Calculated properties

Q: What does HISS give for Ga3AlAs3Sb (R3m)?
A: The calculated smallest direct gap is 1.074 eV.

Task: estimate the mBEEF result for Ba3In4O9 (R3).
Answer: calculated smallest direct gap 2.369 eV

Task: estimate the PBEsol result for SrLaAuSTe2 (Cmcm) (-0.8% biaxial strain in the (001) plane).
Answer: calculated smallest direct gap 0.681 eV

Task: estimate the DD-RSH-CAM result for CuGaC4N4 (P-43m) (+1.5% uniaxial strain along [111], other dimensions held) (remark: doubtful: differences from other cells or methods may come from unequal k-meshes, smearings or other settings).
Answer: calculated smallest direct gap 7.480 eV

Task: estimate the HSE06 result for L21 NbFe2Al.
Answer: calculated smallest direct gap 1.173 eV

Task: estimate the HSEsol result for LaBi2O4Cl (P4/mmm).
Answer: calculated smallest direct gap 2.563 eV
In experiments on LaBi2O4Cl (P21/c), the band gap is 2.79 eV (powder, optical absorption edge).

Task: estimate the r2SCAN result for Sc3Al2N5 (R-3m) (+1% biaxial strain in the (0001) plane).
Answer: calculated smallest direct gap 2.030 eV

Task: estimate the r²SCAN+D3(BJ)-ATM result for ZnCN2 (I-42d) (-1.5% uniaxial strain along [110], other dimensions held).
Answer: calculated smallest direct gap 4.292 eV